Simulation summary

r²SCAN+rVV10 predicts that ZnSiN2 (I-42d, no. 122) has a G of 128 GPa and a Young's modulus E of 323 GPa.

r²SCAN+rVV10 gives paraelectric LiNbO3 (R-3c) a G of 103 GPa and a Young's modulus E of 255 GPa. As measured, LiNbO3 (R3c) has a shear modulus of 68 GPa and a Young's modulus of 170 GPa.

r²SCAN+rVV10 gives GaGeSb (P-3m1, no. 164) a G of 36 GPa and a Young's modulus E of 90 GPa.

r²SCAN+rVV10 gives CsRbPt intermetallic (P6_3/mmc, no. 194) a G of 10 GPa and a Young's modulus E of 26 GPa.

r²SCAN predicts that Ba2BiAlO6 (Fm-3m) has a G of 94 GPa and a Young's modulus E of 231 GPa.

r²SCAN+rVV10 gives Heusler Fe2TiSn a G of 78 GPa and a Young's modulus E of 196 GPa.

r²SCAN+rVV10 predicts that Cd6Zn(SH)S6Cl (Pm, no. 6) has a G of 14 GPa and a Young's modulus E of 37 GPa.

r²SCAN gives scandium niobium germanide (ScNbGe) (P4/nmm, no. 129) a G of 44 GPa and a Young's modulus E of 117 GPa.

r²SCAN+U gives lead vanadium oxide (Pb5V3O13) (P-1, no. 2) a G of 24 GPa and a Young's modulus E of 64 GPa.

r²SCAN predicts that potassium scandium tantalum carbide (KSc2Ta7C9) (P4/mmm, no. 123) has a G of 85 GPa and a Young's modulus E of 212 GPa.

r²SCAN+U gives ilmenite-type NiMnO3 a G of 109 GPa and a Young's modulus E of 277 GPa.

r²SCAN gives cerium thorium oxide (Ce2ThO6) (Immm, no. 71) a G of 82 GPa and a Young's modulus E of 215 GPa.

r²SCAN predicts that TlCd2O2(BO3) (C2/m) has a G of 37 GPa and a Young's modulus E of 102 GPa.

r²SCAN predicts that Ag3Mg2TaO6 (P63/mcm) has a G of 40 GPa and a Young's modulus E of 109 GPa.

r²SCAN predicts that alpha-AgGaO2 has a G of 49 GPa and a Young's modulus E of 133 GPa.

r²SCAN predicts that Y3Ge2Si (Cmcm, no. 63) has a G of 63 GPa and a Young's modulus E of 153 GPa.

r²SCAN gives nickel iron telluride (Ni5Fe4Te4) (I4/m, no. 87) a G of 27 GPa and a Young's modulus E of 71 GPa.

r²SCAN+U predicts that zinc vanadium oxide (ZnV2O6) (C2/c, no. 15) has a G of 8 GPa and a Young's modulus E of 18 GPa.

r²SCAN gives chromium boride (CrB2) (R-3m, no. 166) a G of 224 GPa and a Young's modulus E of 492 GPa. In experiments on CrB2 (P6/mmm), the shear modulus is 175 GPa (single crystal, 300 K, rectangular parallelepiped resonance) and the Young's modulus is 540 GPa.

r²SCAN+U+rVV10 gives Mn(AsF6)2 (P2_1, no. 4) a G of 11 GPa and a Young's modulus E of 28 GPa.

r²SCAN predicts that Ti6InGa2 intermetallic (C2/m, no. 12) has a G of 63 GPa and a Young's modulus E of 160 GPa.

r²SCAN predicts that BaLa12Sn2MoO24 (P-1, no. 2) has a G of 37 GPa and a Young's modulus E of 101 GPa.

r²SCAN+rVV10 predicts that CsTaTe3 (P63/mmc) has a G of 12 GPa and a Young's modulus E of 30 GPa.

r²SCAN gives tantalum technetium germanide (Ta11TcGe24) (Pmmm, no. 47) a G of 135 GPa and a Young's modulus E of 318 GPa.